r²SCAN run on palladium in Fm-3m, under biaxial strain of -2% in the (001) plane finished: room-temperature resistivity = 9.7 uOhm cm; vs experimental value: unstrained Pd (Fm-3m): resistivity = 10.7 μΩ cm (99.9% purity)
r²SCAN run on lithium in Fm-3m finished: room-temperature resistivity = 8.9 uOhm cm; vs experimental value: Li (Im-3m): resistivity = 9.26 μΩ cm (given as conductivity)
GGA-PBEsol run on AlB2-type NbB2 in P6/mmm finished: room-temperature resistivity = 8.6 uOhm cm; vs experimental value: resistivity = 32 μΩ cm (hexagonal)
GGA-PBEsol run on CNb2Sn MAX phase finished: room-temperature resistivity = 14.8 uOhm cm; vs experimental value: resistivity = 58 μΩ cm (300 K)
GGA-PBEsol run on hcp aluminum finished: room-temperature resistivity = 2.7 uOhm cm; vs experimental value: Al (Fm-3m): resistivity = 2.82 μΩ cm (bulk)
r²SCAN run on AgGa in P-6m2 finished: room-temperature resistivity = 12.3 uOhm cm
r²SCAN run on CuPt2 in P-3m1 finished: room-temperature resistivity = 6.6 uOhm cm
r²SCAN run on hcp magnesium, +1.5% biaxial strain parallel to (0001), zero out-of-plane strain finished: room-temperature resistivity = 4.4 uOhm cm; vs experimental value: unstrained Mg (HCP, P63/mmc): resistivity = 4.5 μΩ cm (298 K)
r²SCAN run on fluorite-type platinum dialuminide in Fm-3m, at 1.5 gigapascals finished: room-temperature resistivity = 6.8 uOhm cm
r²SCAN run on rock-salt ScS in Fm-3m finished: room-temperature resistivity = 34.1 uOhm cm; vs experimental value: resistivity = 20 μΩ cm (300 K)
GGA-PBEsol run on MoSi2-type PdTi2 in I4/mmm, under biaxial strain of +0.75% in the (001) plane finished: room-temperature resistivity = 15.2 uOhm cm
GGA-PBEsol run on CsCl-type MgY finished: room-temperature resistivity = 47.3 uOhm cm